DFT results

double perovskite AgRb₂SbCl₆ ((111) in-plane biaxial strain of +2.4%, no out-of-plane cell relaxation) was studied in r²SCAN, where its electron effective mass equals 0.36 m₀.
Within GGA-PBE, cubic hafnium orthosilicate (space group F4̄3m) (remark: without LO-TO splitting) is found to have a highest-frequency Γ mode without LO–TO splitting of 1044 cm^-1. As measured, HfSiO4 (I41/amd) has a highest zone-centre phonon of 1022 cm⁻¹ (powder, Raman spectroscopy).
rhombohedral ordered In₁.₅Ga₀.₅O₃ (space group R3) ((0001) biaxial strain, ε = -3%) was studied in GGA-PBE, where its lattice parameter a equals 5.291 angstrom, its unit-cell parameter c equals 14.87 angstrom, its ρ equals 7.050 g/cm3, its mean nearest-neighbour (NN) spacing equals 2.050 angstrom, its minimum distance from In to its nearest neighbors equals 2.107 angstrom and its maximum first-shell In–neighbour separation r_max equals 2.284 angstrom.
A two-dimensional structure of ReWNbS₆ was studied in GLLB-SC (remark: doubtful), where its direction-averaged hole mass mh (harmonic mean) equals 4.944 m₀.
Within GGA-PBE, orthorhombic AlNi₂Sb (space group Pmn2₁) is found to have a theoretical band gap Eg of 0.00 eV.
hexagonal ZrGa (space group P6̄m2) was studied in GGA-PBE (remark: without LO-TO splitting), where its highest-frequency Γ mode without LO–TO splitting equals 228 cm^-1.
Ta3VN4O4 (space group Cm) (+1.5% uniaxial strain along [010]) was studied in GGA-PBEsol, where its mean atomic volume equals 13.0 Å^3/atom.
Within LDA, rhombohedral LaBa₂SbO₆ (space group R3̄) ((0001) biaxial strain, ε = -1%) is found to have a mean atomic volume of 15.4 Å^3/atom.
Within GGA-PBE, matlockite (PbFCl) ((001) in-plane biaxial strain of -2.25%, no out-of-plane cell relaxation) is found to have a theoretical direct gap Eg,dir of 3.548 eV. Measurements on unstrained PbFCl (P4/nmm) find a band gap of 5.2 eV (single crystal, reflection spectroscopy).
cubic double perovskite FeCoLa₂O₆ was studied in PET-OMat-S (machine-learned potential), where its mean atomic volume equals 11.6 Å^3/atom.
HgIn2As2Br2 (space group C2) was studied in GGA-PBE, where its lattice parameter a equals 8.951 angstrom, its length of lattice vector b equals 11.72 angstrom, its unit-cell parameter c equals 6.436 angstrom, its ρ equals 4.977 g/cm3, its mean nearest-neighbour (NN) spacing equals 2.635 angstrom and its conventional unit cell angle β equals 133.0 deg.
tetragonal NbTiCN (space group P4/mmm) was studied in GGA-PBE, where its heat of formation equals -1.12 eV per atom.
tetragonal Sc₂O₂Se (space group I4/mmm) was studied in AM05, where its single-crystal elastic constant C13 equals 37.04 GPa, its single-crystal elastic constant C33 equals 179.2 GPa and its single-crystal elastic constant C44 equals 5.67 GPa.
Within r2SCAN+rVV10, VGe2Sb (space group P3m1) is found to have a density of electronic states g(E) within roughly 0.4 eV on either side of the Fermi level of 0.584 states/eV per atom.
rhombohedral NiIrSi₄ (space group R3̄m) was studied in GGA-PBE (remark: doubtful: it includes the strain energy of another functional's geometry), where its heat of formation equals -0.40 eV per atom.
hexagonal Pt₂Si₃ (space group P6₃/mmc) ((0001) biaxial strain, ε = -2.25%) was studied in LAK, where its density of electronic states g(E) within roughly 0.2 eV on either side of the Fermi level equals 0.251 states/eV per atom.